DFT results

1. rhombohedral SSeW (R3m), +1.5% biaxial strain in the (0001) plane: SevenNet-l3i5+D3(BJ) (machine-learned potential) (remark: without LO-TO splitting) highest optical phonon frequency at Γ 397 1/cm; vs expt.: SSeW (Janus 2H-type monolayer, P3m1): highest zone-centre phonon = 423 cm⁻¹ (monolayer, 10 K, Raman)
2. tetragonal Ba2O4Sn (I4/mmm), on the lattice of Ba2PbO4: DFT-PBEsol (remark: without LO-TO splitting) highest optical phonon frequency at Γ 508 1/cm
3. tetragonal CoPt2Si6 (I4/mmm): DFT-PBE (remark: without LO-TO splitting) highest optical phonon frequency at Γ 402 1/cm
4. orthorhombic As2GeS2Te2 (Imm2): PET-OMat-S (machine-learned potential) (remark: without LO-TO splitting) highest optical phonon frequency at Γ 330 1/cm
5. ScCa2TaO6 (Pmm2): MACE-MPA-0 (machine-learned potential) (remark: without LO-TO splitting) highest optical phonon frequency at Γ 794 1/cm
6. InGaAlP3 (P3m1): DFT-PBE (remark: without LO-TO splitting) highest optical phonon frequency at Γ 425 1/cm
7. tetragonal BaNb2O6Sr (P4/mmm): MACE-MPA-0 (machine-learned potential) (remark: without LO-TO splitting) highest optical phonon frequency at Γ 576 1/cm
8. MgAl2 (P-3m1), on the lattice of CdAl2: DFT-r2SCAN (remark: without LO-TO splitting) highest optical phonon frequency at Γ 265 1/cm